DFT results

| formula | symmetry | system | theory | remark | result | experiment |
|---|---|---|---|---|---|---|
| C₃Ta₄Zr₂ | P31m, trigonal | - | PBEsol | - | formation energy -0.61 eV/atom | - |
| AuBaCaSb | F4̄3m, cubic | - | WC | - | computed smallest direct gap 0.860 eV | - |
| HfNSTi | R3m, rhombohedral | - | vdW-DF3-opt1 | - | density of states within about 0.2 eV of the Fermi level 0.621 states/eV per atom; mean Fermi velocity 4.060 10⁵ m/s | - |
| Cu3Au-type Ni₃Sn | - | - | LDA (VWN) | - | density of states within about 0.2 eV of the Fermi level 0.701 states/eV per atom; mean Fermi velocity 1.485 10⁵ m/s | - |
| BeCdSe₄Zn₂ | R3m, rhombohedral | - | PBEsol | without LO-TO splitting | highest zone-center phonon 523 cm-1 | - |
| ferroelectric lithium niobate | R3c, rhombohedral | -1% biaxial strain parallel to (0001) | r2SCAN | without LO-TO splitting | highest zone-center phonon 893 cm-1 | unstrained LiNbO3 (R-3): highest zone-centre phonon = 738 cm⁻¹ (powder, Raman scattering) |
| Zn8Se5Te3 | P3m1 | - | r2SCAN | without LO-TO splitting | highest zone-center phonon 239 cm-1 | - |
| O₂PSY | P3m1, trigonal | - | r2SCAN+rVV10 | - | electron effective mass 0.84 m_e | - |
| Hf₂InNb₂ | I4/mmm, tetragonal | - | HSE12+SOC | - | volume 20.3 Å³/atom | - |
| N₂Y₃ | R3̄m, rhombohedral | - | HSE06+D3(BJ) | - | volume 17.6 Å³/atom | - |
| C₂WZr₂ | R3m, rhombohedral | - | PET-OMat-S (machine-learned potential) | - | elastic constant C44 107.0 GPa; Poisson's ratio (Hill average) 0.267; longitudinal speed of sound in a polycrystal 6.233 km/s; transverse speed of sound in a polycrystal 3.515 km/s; elastic Debye temperature 483.5 K | - |
| Al₅In₂Sb₇ | R3m, rhombohedral | - | optB88-vdW | - | electron effective mass 0.06 m_e | - |
| CGe₃Pb₄ | P4̄m2, tetragonal | -3% biaxial strain parallel to (001) | HSE06 | - | lowest optical phonon at the zone centre (negative if imaginary) 26.28 cm⁻¹ | - |
| BaO₈PdV₂ | P3̄, trigonal | +2% biaxial strain parallel to (112̄0) | HSE06 | - | computed band gap 3.32 eV | - |
| H₂Mg₂O₃ | P3̄m1, trigonal | uniaxial [112̄0] strain of -1% | HSE06+D3 | - | computed band gap 5.85 eV | - |
| BiLaNa₂S₄ | P2/m, monoclinic | uniaxial [100] strain of +1% | PBEsol | without LO-TO splitting | highest zone-center phonon 257 cm-1 | - |
| Cd₂HgSTe₂ | P3m1, trigonal | - | PET-OMat-S (machine-learned potential) | without LO-TO splitting | highest zone-center phonon 243 cm-1 | - |
| AlGa₂In₃Sb₆ | P4̄m2, tetragonal | - | HISS | - | computed band gap 0.92 eV | - |
| ReAlSi | P4/nmm | - | r2SCAN-L | - | computed smallest direct gap 1.186 eV | - |
| RbSc2Cl7 | Cmmm | +3% biaxial strain in the (001) plane | PBEsol | - | lowest optical phonon at the zone centre (negative if imaginary) 36.29 cm⁻¹; mean electronic relative permittivity 3.708; long-wavelength refractive index (mean over directions) 1.925 | - |
| AcCuO₆Te | P312, trigonal | [112̄0], [0001] shear strain component = +2.4% | r2SCAN+rVV10 | - | computed band gap 1.11 eV | - |
| CuGeSr | P6₃/mmc, hexagonal | - | HSE03 | - | density of states within about 0.2 eV of the Fermi level 0.558 states/eV per atom | - |
| Br₄Cl₂Cs₂Te | I4/mmm, tetragonal | - | HSE06 | - | computed band gap 2.91 eV | - |
| InS | Pnnm | +1.6% biaxial strain in the (001) plane | PBE0-1/3 | doubtful: the result may owe much to the strain of another method's geometry | computed band gap 3.36 eV | unstrained InS (Pnnm): band gap = 1.9 eV (single crystal, 300 K, optical measurements) |
| LaAg2SnGe | I4mm | - | PBEsol | - | volume 22.0 Å³/atom | - |
| Be₆OS₅ | P31m, trigonal | -0.8% biaxial strain parallel to (0001) | r2SCAN+D3(BJ) | without LO-TO splitting | highest zone-center phonon 695 cm-1 | - |
| AlAs₂In₃Sb₂ | P3m1, trigonal | pressure: 2 GPa | PBEsol | - | computed band gap 0.00 eV | - |
| GaHKP | P3m1, trigonal | - | PET-MAD-S 1.6 (machine-learned potential) | - | volume 19.8 Å³/atom | - |
| PdPt₃Si₂Y₂ | P3m1, trigonal | - | r2SCAN | - | resistivity at 300 K 21.2 μΩ cm | - |
| AgAlMgNi | F4̄3m, cubic | - | r2SCAN | - | resistivity at 300 K 6.3 μΩ cm | - |
| Au₃BiSb₂Sn₆ | C2/m, monoclinic | uniaxial [001] strain of -1.5% | r2SCAN | - | lattice constant a 7.427 Å; lattice constant b 12.74 Å; lattice constant c 7.012 Å; density 9.350 g/cm³; mean distance to the nearest neighbour 2.882 Å; shortest distance from Sn to its first shell of neighbours 2.798 Å | - |
| KLaRbTe₄Y | P2/m, monoclinic | +0.8% biaxial strain parallel to (001) | HSE06 | without LO-TO splitting | highest zone-center phonon 163 cm-1 | - |